[PBEsol] In3O6Sc in R3, biaxial ε∥ = -1.5%, (0001) plane: mean atomic volume = 12.3 Å3/atom
[LDA] SSeW in R3m: mean atomic volume = 18.4 Å3/atom
[PBE] Co2Pd in Cmcm, ISPIN = 1: mean atomic volume = 12.2 Å3/atom
[LAK] cubic FeLaO3, 6 GPa (remark: doubtful): mean atomic volume = 12.0 Å3/atom [experiment: FeLaO3 (Pnma) at ambient pressure: volume = 12.10 Å³/atom (50 K, diffraction)]
[PBE+D3(BJ)] W3SnS5Se3 in P3m1, -3% uniaxial strain along [11-20]: mean atomic volume = 19.0 Å3/atom
[CHGNet 0.3.0 (machine-learned potential)] Ta5SbAs3 in Cm: mean atomic volume = 19.6 Å3/atom
[PBE] CuO in P42/mmc, uniaxial strain ε = -1% along [110]: mean atomic volume = 11.2 Å3/atom [experiment: unstrained CuO (C2/c): volume = 10.13 Å³/atom (diffraction)]
[PET-OMat-S (machine-learned potential)] AlGa2N4Sb in P-42m: mean atomic volume = 13.2 Å3/atom
[LAK] Li5O5Ta in C2/m: mean atomic volume = 9.9 Å3/atom
[PBEsol] AsNb4P3 in C2: mean atomic volume = 15.9 Å3/atom
[PBE] In7GaAs8 in Pmm2: mean atomic volume = 29.3 Å3/atom
[PBE] HfMg4O8Si in C2/m: mean atomic volume = 11.0 Å3/atom
[PBE] B2 CoAl in Pm-3m: mean atomic volume = 11.6 Å3/atom
[PBEsol] As3BGa2 in P3m1: mean atomic volume = 19.6 Å3/atom
[PET-OMat-S (machine-learned potential)] Ga3In2Sc3 in P-6m2: mean atomic volume = 21.7 Å3/atom
[PBE] Ga2AlSbAs2 in Pm: mean atomic volume = 25.7 Å3/atom
[Stillinger-Weber (force field)] STe2Zn3 in Cm: mean atomic volume = 25.5 Å3/atom
[PET-OMat-S (machine-learned potential)] CaCd2P2 in P-3m1, +1% biaxial strain in the (0001) plane: mean atomic volume = 23.1 Å3/atom [experiment: unstrained CaCd2P2 (P-3m1): volume = 22.28 Å³/atom (diffraction)]
[LDA] B2 RuTi, uniaxial strain ε = +1% along [001]: mean atomic volume = 14.0 Å3/atom [experiment: unstrained RuTi (Pm-3m): volume = 14.42 Å³/atom (diffraction)]
[PBEsol] BaNb3O9Sr2 in P4/mmm: mean atomic volume = 13.1 Å3/atom
[r2SCAN+rVV10] GeS2Sn in Pmn21: mean atomic volume = 22.6 Å3/atom
[r2SCAN] AlTaO4 in P2/c: mean atomic volume = 10.0 Å3/atom [experiment: AlTaO4 (C2/m): volume = 11.73 Å³/atom (diffraction)]
[LDA] CuO4Sn2Zn in P4mm, 2 GPa: mean atomic volume = 13.3 Å3/atom
[PET-OMat-S (machine-learned potential)] LaLiO7V2 in I-4m2, uniaxial strain ε = +2% along [110]: mean atomic volume = 12.3 Å3/atom